{"compound": "Hg2PCl", "space_group": "P3m1", "method": "DFT-LDA", "average DOS within approximately ±0.2 eV of the Fermi level [states/eV per atom]": 0.153}
{"compound": "Mg2CdWTe6", "space_group": "Fm-3m", "method": "DFT-LDA", "remark": "doubtful: it includes the strain energy of another functional's geometry", "relative energy E_rel (reference: Imm2 structure) [meV per atom]": 444.6}
{"compound": "Zr4Ir7Co", "space_group": "C2/m", "method": "PET-OMat-S (machine-learned potential)", "cell volume per atom [Å^3/atom]": 16.6}
{"compound": "FeB-type HfSi", "system": "shear strain of +1.5% between the [001] and [010] directions", "method": "SevenNet-l3i5 (machine-learned potential)", "strain energy [meV per atom]": 0.729, "tangential stress [GPa]": 0.908}
{"compound": "NbAs", "space_group": "I4_1md", "method": "DFT (PBE)", "D_calc [g/cm³]": 7.862, "mean nearest-neighbour (NN) spacing [Å]": 2.631, "a-axis lattice constant [Å]": 3.474, "c-axis lattice parameter [Å]": 11.75, "⟨d⟩ from the As site to its 6 NNs [Å]": 2.636, "experiment": "density 7.93 g/cm³ (tetragonal), a = 3.452, c = 11.673 Å (tetragonal NbAs-type, 300 K, powder XRD)"}
{"compound": "ordered RbBr0.5I0.5", "space_group": "P4/mmm", "method": "DFT (PBE)", "theoretical band gap [eV]": 3.92}
{"compound": "ordered Hf0.25Zr0.25Ti0.5N", "space_group": "Pmmm", "system": "(010) biaxial strain, ε = -0.8%", "method": "DFT (r2SCAN)", "cell volume per atom [Å^3/atom]": 10.7}
{"compound": "Cd2BeSe3", "space_group": "P3m1", "method": "DFT-LDA", "E_f [eV/atom]": -0.45}
{"compound": "TaSbS5", "space_group": "I4mm", "method": "DFT (PBEsol)", "D_calc [g/cm³]": 3.347, "mean nearest-neighbour (NN) spacing [Å]": 2.351, "a-axis lattice constant [Å]": 6.059, "c-axis lattice parameter [Å]": 12.52, "⟨d⟩ from the S site to its 2 NNs [Å]": 2.568}
{"compound": "NiPdOSe", "space_group": "Cm", "method": "DFT-LDA", "⟨d⟩ from the Ni site to its 3 NNs [Å]": 1.992}
{"compound": "SnHf3O8", "space_group": "P3m1", "system": "(0001) biaxial strain, ε = +1.5%", "method": "PBE0@PBE", "theoretical band gap [eV]": 6.33}
{"compound": "ordered In0.2Ga0.8As", "space_group": "R3m", "system": "external pressure of 2 GPa", "method": "DFT (PBEsol)", "cell volume per atom [Å^3/atom]": 23.1}
{"compound": "1T-TiS2", "space_group": "P-3m1", "method": "DFT-LDA", "cell volume per atom [Å^3/atom]": 17.2, "experiment": "volume 18.96 Å³/atom (diffraction)"}
{"compound": "Sr3LaTaAl3O12", "space_group": "Amm2", "system": "-0.8% uniaxial strain along [100]", "method": "MACE-MPA-0 (machine-learned potential)", "cell volume per atom [Å^3/atom]": 11.8}
{"compound": "ordered Cd0.5Hg0.5S0.5Se0.5", "space_group": "P3m1", "system": "+0.75% uniaxial strain parallel to [11-20]", "method": "DFT (PBE)", "strain energy [meV per atom]": 0.157, "uniaxial stress σ (positive in tension) [GPa]": 0.294}
{"compound": "TiSiO4", "space_group": "F-43m", "system": "(001) biaxial strain, ε = +1.5%", "method": "DFT (PBE)", "strain energy [meV per atom]": 2.364, "average of the two in-plane principal stresses (tension taken as positive) [GPa]": 1.267}
{"compound": "MoReTe4", "space_group": "P-6m2", "method": "r²SCAN+rVV10", "remark": "doubtful: the cell isn't fully relaxed", "cell volume per atom [Å^3/atom]": 26.1}
{"compound": "α-Mg", "system": "external pressure of 0.5 GPa", "method": "DFT (PBE)", "a-axis lattice constant [Å]": 3.187, "c-axis lattice parameter [Å]": 5.146, "D_calc [g/cm³]": 1.783, "mean nearest-neighbour (NN) spacing [Å]": 3.163, "minimum first-shell coordination distance d_min of Mg [Å]": 3.163, "maximum first-shell bond length around magnesium [Å]": 3.187, "experiment": "Mg (P63/mmc) at ambient pressure: density 1.74 g/cm³ (cast); Mg (hcp, P63/mmc) at ambient pressure: a = 3.209, c = 5.211 Å (298 K)"}
{"compound": "VMo2NbO8", "space_group": "Pmmm", "system": "external pressure of 6 GPa", "method": "DFT (r2SCAN)", "remark": "doubtful", "a-axis lattice constant [Å]": 2.773, "b [Å]": 6.755, "c-axis lattice parameter [Å]": 6.830, "D_calc [g/cm³]": 6.018, "mean nearest-neighbour (NN) spacing [Å]": 1.950, "minimum first-shell coordination distance d_min of V [Å]": 1.940}
{"compound": "ordered PbHf0.5Ti0.5O3", "space_group": "I4/m", "system": "(001) biaxial strain, ε = -1.6%", "method": "DFT (PBEsol)", "strain energy [meV per atom]": 6.689, "average of the two in-plane principal stresses (tension taken as positive) [GPa]": -5.019}
{"compound": "GaP", "space_group": "P-6m2", "method": "PET-OMAD-S (machine-learned potential)", "bulk modulus B [GPa]": 82, "experiment": "GaP (F-43m): bulk modulus 89.8 GPa (adiabatic, ultrasonic)"}
{"compound": "SnBi2Se4", "system": "two-dimensional (2D) nanosheet", "method": "DFT (r2SCAN)", "theoretical direct gap Eg,dir [eV]": 0.363}
{"compound": "TmEu2ReC7", "space_group": "Cmcm", "method": "PBE+U", "cell volume per atom [Å^3/atom]": 12.5}
{"compound": "SrCaBi", "space_group": "I4/mmm", "method": "SevenNet-0 (machine-learned potential)", "bulk modulus B [GPa]": 24}
{"compound": "TaNbCN", "space_group": "R3m", "method": "rVV10", "average DOS within approximately ±0.2 eV of the Fermi level [states/eV per atom]": 0.292, "average Fermi velocity [10⁵ m/s]": 7.861}
{"compound": "IrSi", "space_group": "P2_13", "method": "DFT (PBE)", "minimum optical phonon frequency ω_min at the Γ point (imaginary modes negative) [cm^-1]": 111.7}
{"compound": "ordered Ga0.5Al0.5P", "space_group": "R3m", "method": "MACE-MPA-0 (machine-learned potential)", "E_f [eV/atom]": -0.53}
{"compound": "Ba2FeMoO6", "space_group": "P4/mmm", "method": "DFT (PBEsol)", "cell volume per atom [Å^3/atom]": 13.0, "experiment": "Ba2FeMoO6 (Fm-3m): volume 13.13 Å³/atom (diffraction)"}
{"compound": "YAl3O6", "space_group": "R3", "system": "fixed InAl3O6 cell", "method": "SCAN", "remark": "doubtful", "hole effective mass (harmonic mean over directions) [m_0]": 1.973}
{"compound": "ordered Mg0.5Cd0.5S", "space_group": "P3m1", "system": "+0.5% uniaxial strain parallel to [1-100]", "method": "DFT (PBE)", "cell volume per atom [Å^3/atom]": 24.6}
{"compound": "Ga3P2As", "space_group": "P3m1", "method": "r²SCAN+rVV10", "Debye temperature from elastic wave velocities [K]": 412.7}
{"compound": "Sc2SnSiO7", "space_group": "Cm", "method": "SevenNet-l3i5 (machine-learned potential)", "E_f [eV/atom]": -2.76}